Q: What does r2SCAN, at 300 K with vibrations give for CaCuPt2O6 (space group Cmmm)?
A: The r2SCAN volume at 300 K including vibrational effects is 11.66 Å^3/atom.

Q: What does r2SCAN, at 300 K with vibrations give for monoclinic aluminium antimonate (space group P21/c)?
A: The r2SCAN volume at 300 K including vibrational effects is 10.37 Å^3/atom.

Q: What does r2SCAN, at 300 K with vibrations give for orthorhombic Be4SiO6 (space group C222)?
A: The r2SCAN volume at 300 K including vibrational effects is 7.94 Å^3/atom.

Q: What does r2SCAN, at 300 K with vibrations give for Be6TiGe2O12 (space group P-1)?
A: The r2SCAN volume at 300 K including vibrational effects is 9.66 Å^3/atom.

Task: estimate the r2SCAN, at 300 K with vibrations result for tetragonal Ca2AlO4 (space group I4/mmm).
Answer: r2SCAN volume at 300 K including vibrational effects 11.66 Å^3/atom

Task: estimate the r2SCAN, at 300 K with vibrations result for cubic NiCd (space group Fd-3m).
Answer: r2SCAN volume at 300 K including vibrational effects 15.46 Å^3/atom
In the lab, NiCd (Fd-3m) shows a volume of 15.39 Å³/atom (diffraction).

Task: estimate the r2SCAN, at 300 K with vibrations result for hexagonal WOs3 (space group P63/mmc).
Answer: r2SCAN volume at 300 K including vibrational effects 14.52 Å^3/atom

Q: What does r2SCAN, at 300 K with vibrations give for cubic V3Cr3Al2 (space group Ia-3d)?
A: The r2SCAN volume at 300 K including vibrational effects is 13.83 Å^3/atom.

Task: estimate the r2SCAN, at 300 K with vibrations result for alumotantite (aluminum orthotantalate).
Answer: r2SCAN volume at 300 K including vibrational effects 10.10 Å^3/atom
Measurements on it find a volume of 10.06 Å³/atom (diffraction).